DFT results

- PtGeS (Pca2_1): r2SCAN (remark: without LO-TO splitting) highest Γ-point phonon frequency 364 cm-1
- AgBiIn4S8 (R3m): r2SCAN (remark: without LO-TO splitting) highest Γ-point phonon frequency 342 cm-1
- Ag2CuF4 (C2/m): r2SCAN (remark: has imaginary modes; without LO-TO splitting) highest Γ-point phonon frequency 594 cm-1
- CuInF6 (R-3): r2SCAN (remark: without LO-TO splitting) highest Γ-point phonon frequency 587 cm-1
- Sr2VO3(PO4) (Cm): r2SCAN (remark: without LO-TO splitting) highest Γ-point phonon frequency 1074 cm-1
- Na6MnSe4 (P6_3mc): r²SCAN+rVV10 (remark: without LO-TO splitting) highest Γ-point phonon frequency 240 cm-1
- Mg4HgS5 (R3m): r2SCAN (remark: without LO-TO splitting) highest Γ-point phonon frequency 406 cm-1
- NpAm6O12 (R-3): r2SCAN (remark: without LO-TO splitting) highest Γ-point phonon frequency 527 cm-1
- Cs3TaS4 (Pnma): r²SCAN+rVV10 (remark: without LO-TO splitting) highest Γ-point phonon frequency 443 cm-1
- AgCrO3F (C2/m): r²SCAN+rVV10 (remark: has imaginary modes; without LO-TO splitting) highest Γ-point phonon frequency 983 cm-1
- BaZrSiO5 (C2/c): r2SCAN (remark: has imaginary modes; without LO-TO splitting) highest Γ-point phonon frequency 932 cm-1
- La6Ge2RuS14 (P3): r2SCAN (remark: without LO-TO splitting) highest Γ-point phonon frequency 425 cm-1
- Ba5Nb2O9(O2) (C2/c): r2SCAN (remark: has imaginary modes; without LO-TO splitting) highest Γ-point phonon frequency 856 cm-1
- CaHPO3·H2O (P21/c): r²SCAN+rVV10 (remark: without LO-TO splitting) highest Γ-point phonon frequency 3447 cm-1
- AuAl (Pnma): r2SCAN (remark: without LO-TO splitting) highest Γ-point phonon frequency 329 cm-1
- BaNi2S4 (P2_1/m): r2SCAN (remark: without LO-TO splitting) highest Γ-point phonon frequency 437 cm-1
- AgZnInTe3 (Cm): r²SCAN+rVV10 (remark: without LO-TO splitting) highest Γ-point phonon frequency 189 cm-1
- InCrTaO6 (P4_2nm): r²SCAN+U (remark: has imaginary modes; without LO-TO splitting) highest Γ-point phonon frequency 824 cm-1
- MgSnO3 (I4/mcm): r2SCAN (remark: has imaginary modes; without LO-TO splitting) highest Γ-point phonon frequency 878 cm-1
- CuF3 (Im-3): r2SCAN (remark: without LO-TO splitting) highest Γ-point phonon frequency 548 cm-1
- In2Te5(I) (Cc): r²SCAN+rVV10 (remark: without LO-TO splitting) highest Γ-point phonon frequency 203 cm-1
- ZrTeSe4 (P2/m): r²SCAN+rVV10 (remark: without LO-TO splitting) highest Γ-point phonon frequency 240 cm-1
- Ba3SrTe4 (Cmmm): r²SCAN+rVV10 (remark: without LO-TO splitting) highest Γ-point phonon frequency 126 cm-1
- Na3BiMg2O6 (C2/m): r2SCAN (remark: without LO-TO splitting) highest Γ-point phonon frequency 568 cm-1
- Na2PdC2 (P-3m1): r2SCAN (remark: without LO-TO splitting) highest Γ-point phonon frequency 1885 cm-1 [expt.: highest zone-centre phonon = 1862 cm⁻¹ (powder, Raman)]
- Sr2MgMoO6 (P21/c): r2SCAN (remark: without LO-TO splitting) highest Γ-point phonon frequency 821 cm-1
- HgAsP (R3m): r²SCAN+rVV10 (remark: without LO-TO splitting) highest Γ-point phonon frequency 428 cm-1
- O'3-NaNiO2 (C2/m): r²SCAN+U (remark: without LO-TO splitting) highest Γ-point phonon frequency 613 cm-1
- C10H8O6Zn (C2/c): r²SCAN+rVV10 (remark: without LO-TO splitting) highest Γ-point phonon frequency 3210 cm-1
- Na3NpO4 (Fmmm): r2SCAN (remark: without LO-TO splitting) highest Γ-point phonon frequency 620 cm-1
- Bi5O7I (C2/m): r²SCAN+rVV10 (remark: has imaginary modes; without LO-TO splitting) highest Γ-point phonon frequency 623 cm-1
- BaMg2P2 (P-3m1): r²SCAN+rVV10 (remark: without LO-TO splitting) highest Γ-point phonon frequency 313 cm-1